Calculated properties

Compound, Space group, Case, Theory, Calculated direct band gap [eV], measured
cubic AlN, F-43m, "+1.5% uniaxial deformation along [111], cell otherwise fixed", PBEsol+D3(BJ), 4.172, "AlN (F-43m): smallest direct gap = 5.93 eV (film, spectroscopic ellipsometry)"
18R-ZnS, -, "biaxial ε∥ = +0.5%, (0001) plane", DFT-PBE, 2.004, "unstrained ZnS (β, F-43m): band gap = 3.6 eV (0 K)"